{"compound": "half-Heusler TiCoAs", "system": "under 5 GPa pressure", "method": "PET-OMat-S (machine-learned potential)", "atomic volume [Å³ per atom]": 14}
{"compound": "Pb4SOSeTe", "space_group": "Pm, monoclinic", "method": "rVV10", "atomic volume [Å³ per atom]": 30}
{"compound": "HfV5CN5", "space_group": "P3m1, trigonal", "system": "biaxially strained by -1.2% in the (0001) plane", "method": "r²SCAN", "atomic volume [Å³ per atom]": 9}
{"compound": "ordered HgS0.6Se0.4", "space_group": "I-4m2, tetragonal", "method": "r²SCAN", "atomic volume [Å³ per atom]": 28}
{"compound": "ordered Hf0.25Ti0.75Si", "space_group": "Pmmm, orthorhombic", "system": "biaxially strained by +1.5% in the (001) plane", "method": "r²SCAN", "atomic volume [Å³ per atom]": 15}
{"compound": "Ge3Si2C3", "space_group": "Pm, monoclinic", "method": "GGA-PBEsol", "atomic volume [Å³ per atom]": 14}
{"compound": "Co3PtSi4", "space_group": "R3, rhombohedral", "method": "r2SCAN+rVV10", "atomic volume [Å³ per atom]": 11}
{"compound": "Te2As2S", "space_group": "C2/m", "method": "PET-OMat-S+D3(BJ) (machine-learned potential)", "atomic volume [Å³ per atom]": 25}
{"compound": "ScInO3", "space_group": "R3c, rhombohedral", "system": "biaxially strained by +1% in the (10-10) plane", "method": "GGA-PBEsol", "atomic volume [Å³ per atom]": 12}
{"compound": "BaZrO3", "space_group": "I4/mcm", "method": "rigid-ion Morse (force field)", "remark": "doubtful", "atomic volume [Å³ per atom]": 15, "experiment": "BaZrO3 (Pm-3m): volume 14.73 Å³/atom (diffraction)"}
{"compound": "Sb2B3As5", "space_group": "Fmm2, orthorhombic", "system": "under 0.5 GPa pressure", "method": "rev-vdW-DF2", "atomic volume [Å³ per atom]": 19}
{"compound": "Bi2RuAlO6", "space_group": "R-3, rhombohedral", "method": "GGA-PBEsol", "atomic volume [Å³ per atom]": 11}